DFT results

Task: estimate the r²SCAN result for BeHgS2 [I-42d].
Answer: volume 19 Å³ per atom

Task: estimate the PET-OMat-S (machine-learned potential) result for trigonal MoNb₂AlC₂ (molybdenum niobium aluminum carbide) [P3m1].
Answer: volume 13 Å³ per atom

Q: What does DFT-LDA give for RbBiO2 [C2/c]?
A: The volume is 20 Å³ per atom.

Q: What does r2SCAN+D3(BJ) give for cubic LiTeF₆ [Fm-3m]?
A: The volume is 15 Å³ per atom.

Q: What does r²SCAN give for BaZnSi3 [I4mm]?
A: The volume is 21 Å³ per atom.

Q: What does rigid-ion Morse (force field) give for tetragonal MgZn₂O₃ (magnesium zinc oxide) [I-4m2]?
A: The volume is 12 Å³ per atom.

Task: estimate the PET-MAD-S 1.6+D3(BJ) (machine-learned potential) result for triclinic CaThIBr₅ [P1].
Answer: volume 37 Å³ per atom

Task: estimate the DFT-LDA result for tetragonal CaAuZn₂Si (calcium gold zinc silicide) [I4mm].
Answer: volume 18 Å³ per atom

Q: What does r²SCAN give for β-WP₂ (+1% biaxial strain in the (001) plane)?
A: The volume is 15 Å³ per atom.
When unstrained WP2 (Cmc21) is measured, the volume is 14.64 Å³/atom (diffraction).

Task: estimate the SOGGA result for θ-TaN [P-6m2].
Answer: volume 11 Å³ per atom
Experiment gives it a volume of 10.78 Å³/atom (diffraction).

Q: What does GAM give for NiPtAl2 [P4/mmm] (-0.8% uniaxial strain along [001])?
A: The volume is 13 Å³ per atom.

Q: What does MS-B86bl give for tetragonal intermetallic WRuIr₂ [P4/mmm]?
A: The volume is 14 Å³ per atom.

Q: What does AM05 give for tetragonal intermetallic Nb₂VRh [P4/mmm]?
A: The volume is 15 Å³ per atom.

Task: estimate the PBEsol+D3(BJ) result for orthorhombic ordered Mg₀.₂Hg₀.₈S₀.₂Te₀.₈ [Imm2].
Answer: volume 32 Å³ per atom

Q: What does r²SCAN give for tetragonal ordered CdSe₀.₅Te₀.₅ [P-4m2]?
A: The volume is 32 Å³ per atom.

Q: What does r²SCAN give for rhombohedral ordered MgS₀.₅Se₀.₅ [R-3m] (-3% biaxial strain in the (0001) plane)?
A: The volume is 18 Å³ per atom.